Calculations on tetragonal InIr₄Ca₂Ge₃ [P-4m2] with DFT-PBEsol yield an average DOS within approximately ±0.2 eV of the Fermi level of 0.440 states/eV per atom.

With DFT-PBEsol, we obtain for orthorhombic BiSrF₅ [Immm] a direction-averaged hole mass mh (harmonic mean) of 0.637 mₑ.

With rev-vdW-DF2, we obtain for trigonal Al₅GaN₅Sb [P3m1] ((0001) biaxial strain, ε = +1.5%) a volume per atom of 13.5 Å3/atom.

With DFT-PBEsol, we obtain for Hf2CoNi3Si4 [Cm] (+2.25% shear strain between [001] and [010]) an average DOS within approximately ±0.2 eV of the Fermi level of 0.671 states/eV per atom, a strain energy of 1.717 meV/atom and a shear stress τ of 1.859 GPa.

With DFT-HSE06, we obtain for U3Si [I4/mcm] (+2.4% biaxial strain in the (100) plane) a strain energy of 22.50 meV/atom and an average in-plane stress (σxx + σyy)/2 (tensile > 0) of 7.617 GPa.

Calculations on YFeIn5 [P4/mmm] with PET-OMat-S (machine-learned potential) (remark: not the ground state) yield an enthalpy of formation of -0.19 eV per atom.

With DFT-r2SCAN, we obtain for tetragonal Pt₄Ti₃ [I4/mmm] (at the lattice parameters of Ti₃Cu₄) an average DOS within approximately ±0.2 eV of the Fermi level of 0.723 states/eV per atom.

Calculations on rhombohedral AlSc₃O₆ [R3] with DFT-PBEsol yield a photon energy at which the absorption coefficient reaches 10 μm⁻¹ of 4.540 eV, a reflectivity at 589 nm of 14.45 %, a real part of the complex refractive index at 589 nm of 2.226, an absorption index k at 589 nm of 0.000, a real part of the complex refractive index at 193 nm of 2.374 and an absorption index k at 193 nm of 1.035.

Calculations on rhombohedral Ga₃Fe₄Ge [R3] with MACE-MPA-0 (machine-learned potential) yield a polycrystalline shear modulus in the Voigt-Reuss-Hill approximation of 39.90 GPa, a VRH Young's modulus of 109.1 GPa, a C11 of 185.5 GPa, a C12 of 115.4 GPa, a C13 of 108.2 GPa and a C33 of 199.4 GPa.

With MACE-MPA-0 (machine-learned potential), we obtain for tetragonal calcium silicon nitride [I-42d] a polycrystalline shear modulus in the Voigt-Reuss-Hill approximation of 67.11 GPa, a VRH Young's modulus of 172.4 GPa, a C11 of 314.4 GPa, a C12 of 47.83 GPa, a C13 of 103.6 GPa and a C33 of 134.2 GPa.

Calculations on orthorhombic ordered Mg₀.₅Hg₀.₅Te [Pmn2₁] (+0.75% [010] uniaxial strain) with DFT-HSE06 yield a volume per atom of 34.6 Å3/atom.

With rev-vdW-DF2, we obtain for orthorhombic mercury(II) chloride [Cmc2₁] a conduction-band effective mass of 0.55 mₑ.

Calculations on 2H-tantalum(IV) sulfide ((0001) biaxial strain, ε = -0.5%) with HSE06+D3(BJ) yield a calculated bandgap energy of 0.00 eV.

Calculations on orthorhombic Bi₂SO₆ [Cmce] with N12-SX yield a calculated smallest direct gap of 2.618 eV and a median of the optical transition energies of 7.819 eV.

With DFT-r2SCAN, we obtain for Mg2ZnHg4Te7 [R3m] (remark: doubtful: the gap is so narrow that the bands may be inverted) a conduction-band effective mass of 0.03 mₑ.

Calculations on trigonal Zn₃Hg₃S₄Se₂ [P3m1] (-0.75% [11-20] uniaxial strain) with PET-OMat-S+D3(BJ) (machine-learned potential) yield a volume per atom of 23.6 Å3/atom.

With PET-OMat-S (machine-learned potential), we obtain for monoclinic Al₄CuRh [C2/m] a lowest zone-center optical phonon frequency (negative if imaginary) of 104.8 cm^-1.

When P (Cmce) at ambient pressure is measured, the volume is 19.03 Å³/atom (293 K, diffraction). Calculations on cubic phosphorus [Pa-3] (at a pressure of 6 GPa) with HSE06+D3(BJ) yield a volume per atom of 12.9 Å3/atom.

With r²SCAN+SOC, we obtain for Nb2Mo5W5 [P2/c] (-0.5% biaxial strain in the (001) plane) a calculated bandgap energy of 0.00 eV.

With TM, we obtain for TiSnS2Se2 [Cm] (-1.6% uniaxial strain along [010]) an average DOS within approximately ±0.2 eV of the Fermi level of 0.198 states/eV per atom.

With DFT-HSE06, we obtain for tetragonal Al₂HgTe₄ [P-42m] an enthalpy of formation of -0.50 eV per atom.

Calculations on tetragonal Al₄Nb₂La [I4/mmm] with MACE-MPA-0 (machine-learned potential) yield a lowest zone-center optical phonon frequency (negative if imaginary) of 84.21 cm^-1.

With DFT-HSE06, we obtain for trigonal Al₅InAs₃P₃ [P3m1] (at a pressure of 1.5 GPa) a calculated bandgap energy of 1.24 eV.

With DFT-HSE06, we obtain for tetragonal HgLiPS₄ [I-4] a calculated bandgap energy of 3.40 eV.